DFT results

PdPb2 [I4/mcm, tetragonal] | vdW-DF3-opt2 | formation energy -0.19 eV per atom
B1 NaBr | PBEsol | volume 26.0 Å³ per atom; vs lab value: volume = 26.65 Å³/atom (305 K, diffraction)
Sc5Sn3 [P6_3/mcm, hexagonal] | BEEF-vdW | volume 23.6 Å³ per atom; vs lab value: volume = 22.85 Å³/atom (diffraction)
Cs2ZnSn3Se8 [P2_12_12_1, orthorhombic] | r²SCAN, corrected for spin-orbit coupling | formation energy -0.81 eV per atom
Bi2CdS4 [C2/m, monoclinic] | HSEsol | volume 24.1 Å³ per atom
anglesite (PbSO4) [Pnma, orthorhombic] | r2SCAN | static dielectric constant 43.2; vs lab value: static permittivity = 14 (anglesite)
BaV6O11 [P63/mmc] | HSE06 | magnetic moment 0.56 μB per atom
orthorhombic Sb2Se3 [Pnma, orthorhombic] | r²SCAN+rVV10 | lattice constant a 12.010 Å | lattice constant b 3.989 Å | lattice constant c 11.599 Å; vs lab value: a = 11.741, b = 3.962, c = 11.585 Å (orthorhombic, 40 K, Pnma setting, powder XRD, on the paper's own axes)